DFT results

1. VNi2, (001) film, about 8 Å thick, with Pt for the outermost Ni: DFT (LDA) WF 5.50 eV
2. Hf2Ti3N5 (R-3m, rhombohedral), zirconium-for-titanium substitution (site 1 of 2), 16.7% Zr: DFT-PBEsol density of states within about 0.4 eV of the Fermi energy 0.354 states/eV per atom
3. InAl3Sb4 (Pmm2): DFT-PBE B_0 46 GPa
4. FeAl2O4 (Fd-3m, cubic): HSE03 largest atomic spin magnetic moment 3.290 μB
5. HfSSe (C2/m, monoclinic), sheet, 3 layers: r2SCAN+D3(BJ) electron effective mass m* 0.49 m_e
6. GaAlP2 (110) surface (I-42d, tetragonal), 5.8 Å film: DFT-PBEsol E_vac − E_VBM 5.58 eV
7. TaMo3Se5S3, sheet: DFT (r2SCAN) (remark: doubtful) density of states within about 0.4 eV of the Fermi energy 0.350 states/eV per atom
8. ScGa2AlO6 (R3), Mg substituting for Ga (site 2 of 2), 1 in 8: DFT-PBE energy of substitution 0.23 eV
9. Ba2MnFeO6 (P4/mmm, tetragonal), fluorine-for-oxygen substitution (next to 2 Mn), 16.7% F: hybrid DFT (HSE06) net spin magnetisation per cell 8 μB, largest atomic spin magnetic moment 3.675 μB
10. AlGe10Si (P1, triclinic), close pair: optB88-vdW (remark: doubtful: it includes the strain energy of another functional's geometry) pair interaction energy (negative = attractive) 0.535 eV
11. TiTa2Nb2N5 (I4/mmm, tetragonal), neutral nitrogen vacancy (next to 2 Ta and 4 Ti), 50-atom cell: DFT-PBEsol density of states within about 0.4 eV of the Fermi energy 0.429 states/eV per atom
12. LiZn, (111) film, about 11 Å thick: PBEsol+D3(BJ) density of states within about 0.2 eV of the Fermi energy 0.371 states/eV per atom
13. BaCP2 (10-10) surface (R-3m, rhombohedral), 4.5 Å film: DFT-PBEsol CBM depth below vacuum 3.12 eV
14. wolframite-type ScNbO4 (001) surface, 5.1 Å film: hybrid DFT (HSE06) computed minimum vertical band gap 4.329 eV [experiment: bulk ScNbO4 (monoclinic wolframite-type, P2/c): band gap 4.8 eV (powder, UV-vis diffuse reflectance)]
15. NiS (Fm-3m, cubic): DFT-PBEsol density of states within about 0.2 eV of the Fermi energy 0.657 states/eV per atom, ⟨v_F⟩ 6.925 10⁵ m/s
16. FeB-type ZrSi, neutral interstitial carbon atom, 32-atom cell: DFT (LDA) density of states within about 0.4 eV of the Fermi energy 0.330 states/eV per atom